Computed values

compound, symmetry, system, functional, remark, result, expt.
calcium iodide, Pnnm, "(001) surface plane, 4.5 Å film", LDA, -, VBM depth below vacuum 6.91 eV, -
NiAs-type PtSb, P63/mmc, "(10-10) surface plane, 11.0 Å film", WC, doubtful: it includes the strain energy of another functional's geometry, specific surface energy 0.88 J m-2, -
Sr2AgAuBi2, P-6m2, -, PBE, -, minimum optical phonon frequency ω_min at the Γ point (imaginary modes negative) -27.01 cm⁻¹, -
GaAl3Sb4, P-43m, -, PBEsol, -, D_calc 4.540 g/cm^3; ⟨dNN⟩ 2.661 Å; a-axis length 6.156 Å; mean Ga–neighbor distance (4 nearest neighbors) 2.657 Å; mean Al–neighbor distance (4 nearest neighbors) 2.668 Å, -
Al3GaO6, R-3, "(11-20) surface plane, 9.8 Å film", r2SCAN, -, VBM depth below vacuum 8.07 eV, -
ScKBr4, Cmmm, "(010) surface plane, 21.2 Å film", PBEsol, -, specific surface energy 0.05 J m-2, -
chalcopyrite zinc tin phosphide, -, "(110) surface plane, 5.9 Å film", LDA, -, calculated band gap Eg 0.00 eV, bulk ZnSnP2 (I-42d): band gap 1.66 eV
Al4InY3O12, R3, -, PBEsol, doubtful, reciprocal of the direction-averaged inverse hole effective mass 2.857 mₑ, -
CdMgS2, P4/mmm, "(110) surface plane, 15.9 Å film", HSE06@PBE, -, VBM depth below vacuum 5.40 eV, -
Li2PtSb, F-43m, "(110) surface, 9.0 Å film", PBE, -, specific surface energy 0.59 J m-2, -
SnSSe, P3m1, -, HSE06, -, calculated max. energy gap near EF 1.261 eV; calculated gap between the highest occupied and lowest unoccupied levels 1.261 eV, "SnSSe (alloy, P-3m1): band gap 1.59 eV (nanostructure, diffuse reflectance)"
B2 MgAg, Pm-3m, -, LDA, -, density of states N(E) averaged over approximately EF ± 0.4 eV 0.281 states/eV per atom, -
GaIn2P3, I-4m2, "(100) surface plane, 8.1 Å film", r2SCAN+D3(BJ), -, VBM depth below vacuum 5.43 eV, -
TaSiAs, P4/nmm, -, r2SCAN, -, a-axis length 3.502 Å; c 7.880 Å; D_calc 9.757 g/cm^3; ⟨dNN⟩ 2.609 Å; minimum interatomic distance 2.476 Å, "a = 3.499, c = 7.857 Å (diffraction)"
ZrAsBr, P3m1, "2D sheet, 1 layer", optB88-vdW, -, formation energy per atom -1.02 eV atom⁻¹, -
rock-salt BaTe, Fm-3m, "(110) surface, 12.5 Å film", PBE, -, CBM depth below vacuum 2.60 eV, "BaTe (cubic, Fm-3m): electron affinity 1.43 eV (298 K)"
portlandite (CaH2O2), -, "2D sheet, 3 layers", HSE06@PBE, -, CBM depth below vacuum 0.87 eV, -
rutile zinc difluoride, -, -, PBE, -, volume 12.2 Å³ per atom, "volume 11.56 Å³/atom (293 K, diffraction)"
rock-salt BaSe, Fm-3m, "(110) surface, 6.9 Å film", r2SCAN, -, specific surface energy 0.73 J m-2, -
W2GeSi3, -, "(010) film, about 12 Å thick ({110} on the underlying tetragonal axes), with Hf for the outermost Ge", PBEsol, -, workfunction 4.22 eV, -
In2GaAsSb2, Imm2, "(010) surface, 6.7 Å film", HSE06, -, VBM depth below vacuum 4.96 eV, -
Mg4SiGe3N8, P1, -, HSE06, doubtful: it includes the strain energy of another functional's geometry, mixing energy relative to MgGeN2 and MgSiN2 in the Pna21 structure 3.542 meV per atom, -
SrB4S7, Pmn21, "point defect La_{Sr}, 1 in 4", PBEsol+D3, doubtful: it includes the strain energy of another functional's geometry, substitution energy 1.00 eV, -
V2AsP, Amm2, -, PBEsol, -, density of states N(E) averaged over approximately EF ± 0.4 eV 0.684 states/eV per atom; mixing energy relative to VP and VAs in the P63/mmc structure 7.695 meV per atom, -
LuSc3Ga2Al2O12, R3, -, PBE, doubtful, reciprocal of the direction-averaged inverse hole effective mass 3.416 mₑ, -
lutetium nickel borocarbide, I4/mmm, "(100) surface plane, 3.5 Å film", PBE, -, specific surface energy 2.12 J m-2, -
GaInSSe, R3m, -, HSE06@PBE, -, calculated lowest direct bandgap 1.360 eV, -
NiCo2Si6, P-3m1, "(11-20) surface plane, 5.6 Å film", PBEsol, -, specific surface energy 1.91 J m-2, -
indium(I) iodide, Cmcm, "(010) surface plane, 6.2 Å film", r2SCAN, -, specific surface energy 0.10 J m-2, -
marcasite-type RuAs2, Pnnm, "(100) surface, 5.4 Å film", PBEsol, -, workfunction 4.76 eV, -
MgAgAs-type NiLuSb, -, "point defect Zr_{Lu}, 1 in 8", PBEsol, -, "a-axis length 6.168 Å; doped-site bond distance d_avg, averaged over the 4 nearest neighbours 2.600 Å; ΔV_atom/V_atom -0.735 %", -
B8P3N5, Cm, -, GFN1-xTB (tight binding), -, electron effective mass 0.97 mₑ, -